Computed values

When hexagonal beryllium oxide (BeO) [P63/m] is calculated with GW (G0W0 from HSE06), the calculated min. direct gap is 9.553 eV. In the lab, BeO (wurtzite, P63mc) shows a band gap of 10.59 eV.

When beta-W-type InNb3 (at 6 GPa) is calculated with optB88-vdW, the volume per atom is 18.2 Å³/atom. Experimentally, InNb3 (Pm-3n) at ambient pressure has a volume of 18.64 Å³/atom (diffraction).